## GeSiC [Ima2, no. 46], pressure: 6 GPa
r2SCAN+D3(BJ) results
electronic density of states near the Fermi level (within about 0.2 eV): 0.333 states/eV per atom

## W [Im-3m]
DFT (LDA) results
electronic density of states near the Fermi level (within about 0.2 eV): 0.490 states/eV per atom
average band velocity magnitude at EF: 8.164 10⁵ m/s

## Co3Cu [P-6m2, no. 187], (0001) in-plane biaxial strain of -0.8%
rSCAN results
electronic density of states near the Fermi level (within about 0.2 eV): 0.859 states/eV per atom
average band velocity magnitude at EF: 3.130 10⁵ m/s
spin polarisation in the vicinity of the Fermi level: -69.45 %
maximum site-projected spin moment: 1.784 μ_B

## TiRu4Ge3 [I4/mmm, no. 139]
rev-vdW-DF2 results
electronic density of states near the Fermi level (within about 0.2 eV): 0.159 states/eV per atom

## In3S4 [Cmmm, no. 65], -2% [010] uniaxial strain
hybrid DFT (HSE06) results
electronic density of states near the Fermi level (within about 0.2 eV): 0.118 states/eV per atom

## SbTeSe3 [P21/m, no. 11]
OFR2 results
electronic density of states near the Fermi level (within about 0.2 eV): 0.424 states/eV per atom

## Cu5Sn4 [I4/mmm], on the lattice of Cu5Al4
DFT (PBEsol) results
electronic density of states near the Fermi level (within about 0.2 eV): 0.306 states/eV per atom

## HfZrAl [P63/mmc, no. 194]
BEEF-vdW results
electronic density of states near the Fermi level (within about 0.2 eV): 0.967 states/eV per atom
Hill shear modulus: 58.69 GPa
polycrystalline Young's modulus (Hill): 149.6 GPa
C11: 192.3 GPa
C12: 93.39 GPa
C13: 57.33 GPa

## HfCu2 [I4/mmm, no. 139], in the HfAu2 lattice
rVV10 results
electronic density of states near the Fermi level (within about 0.2 eV): 0.604 states/eV per atom
average band velocity magnitude at EF: 2.693 10⁵ m/s

## Hf2Cr3Fe [R-3m, no. 166]
DFT (r2SCAN) results
electronic density of states near the Fermi level (within about 0.2 eV): 0.858 states/eV per atom
spin polarisation in the vicinity of the Fermi level: 43.78 %
maximum site-projected spin moment: 2.007 μ_B

## ZrFeS2 [Pmma, no. 51]
DFT (PBEsol) results
remark: not the ground state
electronic density of states near the Fermi level (within about 0.2 eV): 0.689 states/eV per atom
spin polarisation in the vicinity of the Fermi level: -29.34 %
maximum site-projected spin moment: 2.523 μ_B

## ScSi2 [Cmcm], +3% shear strain between [010] and [100]
DFT (LDA) results
electronic density of states near the Fermi level (within about 0.2 eV): 0.369 states/eV per atom
strain energy per atom: 3.987 meV atom⁻¹
shear component of the stress tensor: 2.664 GPa

## Ni4AuIn [C2/m, no. 12], pressure: 2.5 GPa
vdW-DF-C09 results
electronic density of states near the Fermi level (within about 0.2 eV): 1.243 states/eV per atom

## Mn3Si [Pm-3m, no. 221], in the Mn3Ge lattice
TM results
electronic density of states near the Fermi level (within about 0.2 eV): 1.082 states/eV per atom
average band velocity magnitude at EF: 1.968 10⁵ m/s
spin polarisation in the vicinity of the Fermi level: 41.10 %
maximum site-projected spin moment: 1.801 μ_B
experiment: unstrained Mn3Si (Fm-3m): ordered moment = 1.72 μB (single crystal, for Mn, single-crystal neutron diffraction)

## Sc2TiZnN [P4/mmm], -1.5% uniaxial strain along [001]
DFT (PBEsol) results
electronic density of states near the Fermi level (within about 0.2 eV): 0.526 states/eV per atom
strain energy per atom: 3.280 meV atom⁻¹
applied uniaxial stress (σ > 0 for tension): -4.298 GPa

## Mo4RhPt [F-43m, no. 216]
hybrid DFT (HSE06) results
electronic density of states near the Fermi level (within about 0.2 eV): 0.614 states/eV per atom

## CdPt5Pd2 [I4/mmm, no. 139], sheared by +1.8% between the [001] and [100] axes
HISS results
electronic density of states near the Fermi level (within about 0.2 eV): 0.584 states/eV per atom
shear component of the stress tensor: 1.089 GPa

## RuCo2Ni [Cm, no. 8], (010) in-plane biaxial strain of +4.5%
DFT (PBEsol) results
electronic density of states near the Fermi level (within about 0.2 eV): 1.440 states/eV per atom
average band velocity magnitude at EF: 2.475 10⁵ m/s
spin polarisation in the vicinity of the Fermi level: -25.23 %
maximum site-projected spin moment: 1.626 μ_B
average in-plane stress (tensile positive): 16.77 GPa

## Co4PtAl5 [P4/mmm, no. 123], (001) in-plane biaxial strain of +1.6%
DFT (LDA) results
electronic density of states near the Fermi level (within about 0.2 eV): 0.502 states/eV per atom

## ZrVSe4 [P2/m, no. 10]
PBEsol+SOC results
electronic density of states near the Fermi level (within about 0.2 eV): 0.574 states/eV per atom
maximum site-projected spin moment: 1.217 μ_B
maximum on-site orbital magnetic moment (absolute value): 0.027 μ_B

## Nb2TaMo6 [C2/m, no. 12], -3% [100] uniaxial strain
MS2 results
electronic density of states near the Fermi level (within about 0.2 eV): 0.501 states/eV per atom

## Hf2NbGa2 [P4/mbm, no. 127], in the Ta2NbGa2 lattice
BLYP results
electronic density of states near the Fermi level (within about 0.2 eV): 0.779 states/eV per atom

## Sr4RhAg3 [R-3m, no. 166], in the Ca4RhAg3 lattice
DFT (PBEsol) results
electronic density of states near the Fermi level (within about 0.2 eV): 0.492 states/eV per atom
Hill shear modulus: 24.42 GPa
polycrystalline Young's modulus (Hill): 66.01 GPa
C11: 112.6 GPa
C12: 60.22 GPa
C13: 49.90 GPa

## Ta2WSiC4 [P3m1, no. 156], (0001) biaxial strain, ε∥ = +2.25%, ε⊥ = 0
hybrid DFT (HSE06) results
electronic density of states near the Fermi level (within about 0.2 eV): 0.381 states/eV per atom

## Pd2NiSi4 [R-3m, no. 166]
hybrid DFT (HSE06) results
electronic density of states near the Fermi level (within about 0.2 eV): 0.267 states/eV per atom

## PdO2F [C2221], on the lattice of NiO2F
DFT (r2SCAN) results
electronic density of states near the Fermi level (within about 0.2 eV): 0.364 states/eV per atom
Hill shear modulus: 41.75 GPa
polycrystalline Young's modulus (Hill): 119.0 GPa
Hill-averaged Poisson ratio: 0.425
polycrystalline longitudinal sound velocity: 6.751 km s⁻¹
transverse acoustic velocity vT in polycrystalline form: 2.442 km s⁻¹

## Sc4PdAu2Ga [R-3m]
WC results
electronic density of states near the Fermi level (within about 0.2 eV): 0.732 states/eV per atom

## Sn2Te3 [R-3m, no. 166]
hybrid DFT (HSE06) results
electronic density of states near the Fermi level (within about 0.2 eV): 0.393 states/eV per atom

## Sc2Pt6B [Fm-3m, no. 225]
v2-sregTM results
remark: doubtful: the average over energy may be far from the value at the Fermi level itself, and can even change the other way
electronic density of states near the Fermi level (within about 0.2 eV): 0.698 states/eV per atom

## RuNiAl [Cmcm, no. 63]
DFT (PBEsol) results
electronic density of states near the Fermi level (within about 0.2 eV): 0.907 states/eV per atom

## Pt3Se4Te2 [Cm, no. 8], pressure: 3 GPa
rMS-RPBEl results
electronic density of states near the Fermi level (within about 0.2 eV): 0.313 states/eV per atom

## CaAg2Ge2 [I4/mmm, no. 139], (001) in-plane biaxial strain of +3%
DFT (LDA) results
electronic density of states near the Fermi level (within about 0.2 eV): 0.306 states/eV per atom